Task: estimate the rev-vdW-DF2 result for a sheet of GaS.
Answer: average electron effective mass 0.21 m_e

Q: What does GFN1-xTB (tight binding) give for ZrTi3O8 in P2 (-0.8% uniaxial strain along [001]) (remark: doubtful)?
A: The average electron effective mass is 4.70 m_e.

Q: What does r²SCAN give for a sheet of WSSe?
A: The theoretical minimum direct band gap is 1.814 eV.

Task: estimate the PET-OMat-S (machine-learned potential) result for Y3Al5N8 in Cm.
Answer: isotropic shear modulus μ (Hill approximation) 53.39 GPa, Hill-averaged Young's modulus 142.4 GPa, Voigt-Reuss-Hill Poisson ratio ν_VRH 0.334, vL (polycrystal) 7.294 km s⁻¹, S-wave velocity of the polycrystalline material 3.643 km s⁻¹ and elastic-constant Debye temperature TD 514.2 K

Task: estimate the r²SCAN result for In3GaN4 in Pm (+2% uniaxial strain along [010]).
Answer: first-shell Ga bond distance (max.) 2.052 Å and avg. transverse strain εT -0.592 %

Task: estimate the r²SCAN result for L10 FePt in P4/mmm (+1.6% biaxial strain in the (001) plane, other dimensions held).
Answer: DOS within ~0.2 eV of EF 0.658 states/eV per atom, average band velocity magnitude at EF 4.937 10⁵ m/s, spin polarisation of the electronic states near the Fermi level -59.19 %, maximum site-projected spin moment 3.292 μB, total energy per atom referenced to zero strain 10.19 meV/atom and half-trace of the in-plane stress tensor (compression negative) 7.019 GPa
Measurements on FePt (P4/mmm) find an ordered moment of 2.8 μB (for Fe, by neutron diffraction, on a bulk sample).

Q: What does GGA-PBE give for InGa5N6 in Cm (-2% biaxial strain in the (001) plane)?
A: The lattice constant a is 11.88 Å, the b-axis length is 3.207 Å, the unit-cell edge length c is 7.901 Å, the density is 6.248 g/cm3, the mean distance to the closest neighbouring atom is 1.965 Å and the shortest N–X distance (X in the first shell) is 1.926 Å.

Task: estimate the GGA-PBEsol result for AgCrO2 in R-3m (on the lattice of NaCrO2).
Answer: mean distance to the closest neighbouring atom 2.077 Å and ⟨d⟩ from the Ag site to its 6 NNs 2.410 Å

Task: estimate the GGA-PBEsol result for Co2NiAl in I4/mmm (+1.5% shear strain between [100] and [001]).
Answer: mean distance to the closest neighbouring atom 2.475 Å, shortest Ni–X distance (X in the first shell) 2.474 Å and first-shell Ni bond distance (max.) 2.513 Å

Task: estimate the MACE-MPA-0 (machine-learned potential) result for Li3Au in Fm-3m.
Answer: incompressibility 34 GPa

Task: estimate the r²SCAN result for La2ScRuO6 in P4/mmm (remark: doubtful).
Answer: spin polarisation of the electronic states near the Fermi level -94.60 % and maximum site-projected spin moment 0.786 μB

Task: estimate the GFN1-xTB (tight binding) result for ST12 Ge (remark: without LO-TO splitting).
Answer: highest optical phonon frequency at Γ 216 1/cm
When Ge (Fd-3m) is measured, the highest zone-centre phonon is 300 cm⁻¹ (at room temperature, by Raman spectroscopy, on intrinsic Ge).